First-principles data

orthorhombic LaBO3, temperature: 600, carriers: electrons, doping: 19
functional: r2SCAN
longitudinal modulus, as AMSET was given it: 181 GPa

BaRu2Ge2 (Fddd, no. 70)
functional: r2SCAN
bulk modulus: 104 GPa

Ca3YPd4 (P4/mmm, no. 123)
functional: r2SCAN
density: 6.10 g/cm³
energy above competing phases: 2 meV/atom
cohesive energy: 4.08 eV/atom
states at Fermi level: 0.33 per eV per atom

Sc4Rh7Ge6 (Im-3m, no. 229)
functional: r2SCAN
magnetic moment: 0.0 μB/atom

La5NiI5 (C2/m, no. 12)
functional: HSE06
volume: 35 Å³/atom

C-type GaP3O9 (Cc, no. 9)
functional: r2SCAN
formation energy: -2.3 eV/atom

KCuS(1 0 1) (Pnma, no. 62)
functional: r2SCAN
surface energy: 0.3 J/m2

YFeCo3B (P6/mmm, no. 191)
functional: r2SCAN
bulk modulus: 162 GPa

CsBi5S8 (C2/m, no. 12), wavelength: 450, thickness: 1500, diameter: 30, bias: 3, gap: HSE06, bands: hse06
functional: AMSET (on HSE06's bands)
mobility of electrons in the photodiode: 35.8 cm²/(V s)
mobility of holes in the photodiode: 8.3 cm²/(V s)

Mg2HgZn2Se5 (I-4m2, no. 119), element: Hg
functional: r²SCAN, harmonic
root-mean-square displacement of Hg along one axis at 298 K by r2SCAN: 0.188 Å

half-Heusler LiMgSb (F-43m)
functional: r2SCAN
density: 3.48 g/cm³
energy above competing phases: -85 meV/atom
cohesive energy: 2.65 eV/atom

Gd4Mo4O11 (Pbam, no. 55)
functional: r²SCAN+U
density: 7.65 g/cm³
energy above competing phases: 112 meV/atom

Bi2FeO6 (P21/m, no. 11)
functional: r2SCAN
magnetic moment: 0.0 μB/atom

YSF (P63/mmc, no. 194)
functional: r²SCAN+D4
magnetic moment: 0.0 μB/atom

BaSb2O6 (P-31m)
functional: PBE0
static dielectric constant: 9

Hg(OH)F (P212121, no. 19)
functional: r²SCAN+rVV10
volume: 12 Å³/atom
lab value: volume 12.59 Å³/atom (diffraction)

NiTiF6 (R-3, no. 148)
functional: r2SCAN
remark: the magnetic order is undecided
magnetic moment: 0.2 μB/atom

Sr(SCN)2 (C2/c, no. 15)
functional: HSE06
calculated least direct gap: 5.05 eV
calculated band gap with spin-orbit coupling: 5.00 eV

SbSe2 (C2/m, no. 12)
functional: rev-vdW-DF2
magnetic moment: 0.0 μB/atom

SnV4O12 (C2)
functional: r²SCAN+rVV10, harmonic
lowest optical phonon at Γ (negative if imaginary) by r2SCAN: 69 cm⁻¹
highest phonon at Γ without the LO shift by r2SCAN: 1061 cm⁻¹
lowest phonon among the waves that double the cell (negative if imaginary) by r2SCAN: 16 cm⁻¹
most imaginary phonon (negative, or 0 if there is none) by r2SCAN: 0 cm⁻¹
top of the phonon spectrum by r2SCAN: 1078 cm⁻¹
mean phonon frequency by r2SCAN: 415 cm⁻¹

chalcopyrite CuAlTe2, temperature: 300, mass of: Te, mass: 79.0
functional: Boltzmann equation in the hybrid HSE06, with Te's mass set to 79
mean lattice thermal conductivity at 300 K by the Boltzmann equation in HSE06, with one element's mass changed: 6.76 W/(m K)
lattice thermal conductivity in its best direction at 300 K by the Boltzmann equation in HSE06, with one element's mass changed: 7.06 W/(m K)
lattice thermal conductivity in its worst direction at 300 K by the Boltzmann equation in HSE06, with one element's mass changed: 6.61 W/(m K)
ratio of the best direction's lattice thermal conductivity to the worst's at 300 K by the Boltzmann equation in HSE06, with one element's mass changed: 1.07
mean lattice thermal conductivity with one isotope of each element at 300 K by the Boltzmann equation in HSE06, with one element's mass changed: 6.82 W/(m K)
mean width of the phonons, as a share of their frequency, at 300 K by the Boltzmann equation in HSE06, with one element's mass changed: 1.30 %

Sc3Ir2 (I4/mmm, no. 139)
functional: G₀W₀@r²SCAN
lifetime of electrons at 2 eV by G0W0: 5.1 fs
inelastic mean free path of electrons at 2 eV by G0W0: 1.3 nm
inelastic mean free path of electrons at 5 eV by G0W0: 0.5 nm
lifetime of holes at 2 eV by G0W0: 9.3 fs
inelastic mean free path of holes at 2 eV by G0W0: 3.9 nm

BaCaSn (Pnma, no. 62)
functional: HSE06 with spin-orbit coupling
density-of-states mass of the n side's electrons: 0.40 mₑ
calculated excess of its least direct gap over that gap: 0.04 eV

BaLa2PdO5 (P4/mbm, no. 127)
functional: r²SCAN+rVV10
formation energy: -3.0 eV/atom

K3EuV2O8(1 0 -1) (P21/m, no. 11)
functional: r2SCAN
surface energy: 0.4 J/m2

In2Ti2O7 (C2/m), temperature: 300
functional: PET-OMat, anharmonic (SCPH), on a structure that the potential relaxed and DFT didn't
lowest static frequency in the superlattice at 300 K by SCPH in a learned potential: 57 cm⁻¹
static frequency of the softest mode that doubles the cell at 300 K by SCPH in a learned potential: 57 cm⁻¹
anharmonicity σ, with zero-point motion, at 300 K by SCPH in a learned potential: 0.226
vibrational free energy at 300 K by SCPH in a learned potential: 35.7 meV per atom
temperature from which it is stable by SCPH in a learned potential: 0.0 K
anharmonicity σ, without zero-point motion, at 300 K by SCPH in a learned potential: 0.22

NiSb2O6 (P42/mnm), (110) surface
functional: r2SCAN
surface energy: 1.4 J/m2

V7W (R-3m)
functional: r2SCAN
volume: 14 Å³/atom

HoTiTaO6 (P21/c, no. 14)
functional: r²SCANh
density: 7.83 g/cm³
energy above competing phases: -3 meV/atom

Li3LaAs2 (P-3m1)
functional: r²SCAN+rVV10
shear modulus: 43 GPa
Young's modulus: 103 GPa

Cd4TeSe3 (P-43m, no. 215)
functional: r²SCAN+rVV10
formation energy: -0.7 eV/atom

Ca4MgAl2Si3O14(1 0 1) (P1, no. 1)
functional: r2SCAN
surface energy: 1.2 J/m2